Simulation summary

AgCu2TiSe4 (I-42m) by GGA-PBEsol => cell volume per atom 22 Å³/atom
In2Ga2NAs3 (P3m1) by vdW-DF-C09 => density of states within about 0.2 eV of the Fermi energy 0.143 states/eV per atom
Na2HgSnS2Te2 (Fmm2), +1.5% uniaxial strain along [001], other dimensions held by HSE => average nearest-neighbor distance 2.621 Å, distance from sodium to the closest atom in its first coordination shell 2.755 Å, longest center-to-vertex distance in the Na coordination polyhedron 2.755 Å
Nb3Ru5Co4 (Pmmm) by r²SCAN => density of states within about 0.4 eV of the Fermi energy 0.984 states/eV per atom, Voigt–Reuss–Hill shear modulus 133.2 GPa, VRH-averaged elastic modulus E 343.5 GPa, isotropic Poisson ratio (VRH) 0.290, polycrystalline longitudinal sound velocity 6.513 km/s, isotropic aggregate V_S 3.544 km/s
CsTlVF2Br4 (I-4m2) by MS2 => largest local spin magnetic moment μ_spin 0.947 μB
Sr2FeO3Cl (P4/nmm) by r2SCAN+D3(BJ) => total magnetic moment per atom 0.7 μB per atom
CsCl-type LaIn (Pm-3m) by HSEsol+SOC => calculated energy gap 0.0 eV
delta-GaSe, applied [11-20]–[0001] shear of +2.4% by HSE06+D3 => calculated minimum direct band gap 1.921 eV, total energy per atom referenced to zero strain -0.170 meV per atom, shear stress 0.134 GPa [experiment: GaSe (P63mc): band gap 2.3 eV (film, 3 layers, 77 K, scanning tunnelling spectroscopy)]
Ba2CoAu (R3m) by PET-OMat-S (machine-learned potential) (remark: without LO-TO splitting) => highest phonon wavenumber at q = 0 (without LO–TO splitting) 151 cm-1
Fe8InGaAl6 (Fmmm), NM calculation by GGA-PBEsol => cell length a 5.776 Å, lattice parameter b 8.164 Å, length of lattice vector c 16.30 Å, ρ_calc 6.853 g/cc, average nearest-neighbor distance 2.469 Å
PdSiSe3 (C2/m), -1% strain applied along the [100] axis by GW (G0W0@r2SCAN) => calculated minimum direct band gap 2.260 eV
YNi2Ga (P63/mmc) by r²SCAN => cell volume per atom 16 Å³/atom